Computed values

crystal & symmetry & case & theory & result & experimental value \\
\hline
D022 TaPd3 & I4/mmm & - & the RPA on the bulk modulus (on r2SCAN's orbitals) & RPA bulk modulus 238 GPa & - \\
NaScSe2 & R-3m & (10-14) surface & DFT-r2SCAN & ionization potential 5.25 eV & - \\
CaCu3Rh4O12 & Im-3 & (100) surface & DFT-r2SCAN & specific surface energy 1.35 J m⁻² & - \\
Au2Sb3 & R-3m & (0001) surface & r2SCAN+rVV10 & specific surface energy 0.59 J m⁻² & - \\
orthorhombic CuNi3O6 & Cmmm & - & DFT-r2SCAN & density ρ 6.13 g/cc; energy relative to the most stable decomposition products 37 meV atom⁻¹; atomisation energy per atom 4.42 eV per atom; D(EF) 0.16 per eV per atom & - \\
cubic Ba6ZrO8 & Fm-3m & - & G0W0 from r2SCAN & minimum direct gap from r²SCAN-based G₀W₀ 4.41 eV; offset of the smallest direct gap above the band gap in G0W0 starting from r2SCAN 0.00 eV & - \\
orthorhombic RbZnSn3 & Cmcm & (111) slab & DFT-r2SCAN & specific surface energy 0.40 J m⁻² & - \\
orthorhombic La4Zn2O & Pbam & - & DFT-r2SCAN & volume 27.6 Å³ per atom & - \\
tetragonal Ni5GeP & P4/mmm & - & DFT-r2SCAN & total magnetic moment per atom 0.00 μ_B/atom & - \\
orthorhombic Ca4AsBr5 & Cmmm & - & diffusion Monte Carlo on cohesion (with LDA's fixed nodes, against r2SCAN) & DMC correction to the cohesive energy -0.06 eV per atom & - \\
rhombohedral Ca2Al7 & R-3m & - & DFT-r2SCAN & total magnetic moment per atom 0.00 μ_B/atom & - \\
tetragonal LiYAsH & P4/nmm & - & DFT-HSE06 & theoretical bandgap energy 1.09 eV & - \\
tetragonal TbMnSi & P4/nmm & - & DFT-r2SCAN & volume 19.4 Å³ per atom & volume = 19.09 Å³/atom (diffraction) \\
rhombohedral NaInSe2 & R-3m & (10-14) slab & r2SCAN+rVV10 & specific surface energy 0.39 J m⁻² & - \\
tetragonal Ru3Si & P4/mmm & (110) slab & DFT-r2SCAN & specific surface energy 2.49 J m⁻² & - \\
tetragonal Cd4Te2SeS & I-4 & - & DFT-HSE06 & theoretical bandgap energy 1.50 eV & - \\